1. La<sub>2</sub>RhCu (space group P2<sub>1</sub>/m, No. 11): r²SCAN, with independent particles k (film, λ = 193 nm) 1.90, n (film, λ = 193 nm) 1.07
2. NiAs-type IrSb, (20-21) surface plane: PBEsol γ<sub>surf</sub> 1.11 J/m^2
3. LaNb7O12 (space group P21/c): r2SCAN crystal density 6.53 g/cc, ΔE vs. competing phases -7 meV/atom, cohesive energy E<sub>c</sub> 6.95 eV per atom
4. InMoO<sub>3</sub> (space group P-1, No. 2): r²SCAN+U crystal density 6.43 g/cc
5. Cu2MgSnTe4 (space group I-42m), temperature: 300, carriers: electrons, doping: 19: r2SCAN best-to-worst-axis S²σ ratio at room temperature from AMSET, at the electron concentration that maximizes the best-axis S²σ 1.5, peak dimensionless figure of merit for electron carriers at room temperature with an assumed phonon thermal conductivity κ<sub>ph</sub> 0.38, electron deformation potential 3.4 eV, electronic dielectric constant supplied to AMSET 12.0, static dielectric constant ε<sub>s</sub> (AMSET input) 13.8
6. AlGeO<sub>3</sub> (space group P-31m, No. 162), temperature: 300, mass of: Ge, mass: 27.0: Boltzmann equation in r²SCAN, with Ge's mass set to 27 Tr(κ<sub>ph</sub>)/3 at room temperature from the phonon Boltzmann equation at the r2SCAN level, with one atomic species assigned a different mass 54.79 W/m·K, largest eigenvalue of κ<sub>lat</sub> (r2SCAN, phonon BTE, T = 300 K, one element's mass altered) 64.62 W/m·K, minimum over directions of the lattice thermal conductivity κ<sub>l</sub> at room temperature from r2SCAN Boltzmann transport with mass substitution on one element 35.13 W/m·K, r2SCAN-BTE phonon thermal conductivity anisotropy factor (highest/lowest direction) at room temperature after changing the atomic mass of one element 1.84, mean phonon thermal conductivity of the isotopically pure crystal at room temperature from the Boltzmann transport equation in r2SCAN, with the mass of one element altered 55.47 W/m·K, average frequency-normalised phonon broadening at room temperature from Boltzmann transport in r2SCAN with a modified mass for one element 0.52 %
7. ordered Sn<sub>0.5</sub>Ge<sub>0.5</sub>O<sub>2</sub> (space group I-4, No. 82): r²SCAN+rVV10, averaged at 300 K avg. m<sub>h</sub>* 7.78 mₑ
8. AgSbTe2 (space group R-3m): r²SCAN+rVV10 computed bandgap energy 0.00 eV [expt.: AgSbTe2 (Fm-3m): band gap 0.01 eV (very narrow gap, indirect)]
9. TiTaSe (space group P4/nmm, No. 129), (001) surface plane: r²SCAN+rVV10 vacuum work function 4.33 eV
10. MgFe2Mo2O8Cl2 (space group C2/m): r2SCAN incompressibility 59 GPa
11. Sr3Y(BO3)3 (space group R-3): Meep, on r²SCAN with the gap of HSE06 flat-lens zone efficiency at λ = 365 nm 31.5 %
12. Zn<sub>2</sub>Fe<sub>3</sub>CrO<sub>8</sub> (space group R-3m, No. 166): HSE06, on the structure from r²SCAN+U, of the electrons alone, at long wavelengths index of refraction 2.156, birefringence 0.013
13. LaOS (space group Cmce, No. 64): r2SCAN formation energy from the elements -2.90 eV per atom
14. tetragonal CsN3 (space group I4/mcm): r2SCAN crystal density 3.32 g/cc, ΔE vs. competing phases -14 meV/atom, cohesive energy E<sub>c</sub> 3.95 eV per atom [expt.: density 3.5 g/cm³ (approximate)]
15. Ga<sub>2</sub>MoO<sub>6</sub> (space group P4<sub>2</sub>/mnm, No. 136): HSE06 computed lowest direct bandgap 2.00 eV
16. Sb<sub>3</sub>TeS<sub>2</sub> (space group P-3m1, No. 164): r²SCAN+D4 formation energy from the elements -0.16 eV per atom
17. Tl<sub>4</sub>Pb<sub>4</sub>Sn (space group I4/mmm, No. 139): r²SCAN+rVV10 crystal density 10.96 g/cc, ΔE vs. competing phases 16 meV/atom, cohesive energy E<sub>c</sub> 2.81 eV per atom, density of states at the Fermi energy 0.37 per eV per atom
18. Sc<sub>2</sub>InAl<sub>2</sub> (space group P4/mbm, No. 127): r2SCAN net magnetization 0.00 μ_B/atom
19. AuInTe2 (space group I-42d), (100) surface: r2SCAN (remark: perhaps lowered by a distortion) γ<sub>surf</sub> 0.21 J/m^2
20. Na<sub>5</sub>VO<sub>5</sub> (space group Pbcm, No. 57): r2SCAN net magnetization 0.00 μ_B/atom
21. Sr<sub>4</sub>Se<sub>3</sub> (space group R-3m, No. 166): r2SCAN modulus of rigidity 19 GPa, Young's modulus (Y) 48 GPa
22. BiThTe (space group P4/nmm, No. 129): r²SCAN+rVV10 mean atomic volume 31.2 A^3/atom
23. orthorhombic antiperovskite Sr<sub>3</sub>SiO: r2SCAN computed bandgap energy 0.55 eV [expt.: optical gap 0.84 eV (from a Tauc plot for a direct gap, at room temperature, by diffuse reflectance, on a pressed powder)]
24. pyrochlore yttrium pyrogermanate (space group Fd-3m, No. 227): HSE06 HSE06 lattice thermal conductivity in the a direction at room temperature from the phonon BTE 6.33 W/m·K, HSE06 phonon thermal conductivity in the b direction at room temperature from Boltzmann transport theory 6.33 W/m·K, BTE-predicted c-direction phonon thermal conductivity κ<sub>ph</sub> at room temperature in HSE06 6.33 W/m·K, Λ<sub>50</sub> at room temperature (phonon BTE, HSE06) 41.0 nm, isotopically pure mean κ<sub>L</sub> at room temperature (HSE06, BTE) 6.35 W/m·K, Γ<sub>4ph</sub>/Γ<sub>total</sub> of heat-carrying modes (300 K, BTE, HSE06) 13.0 %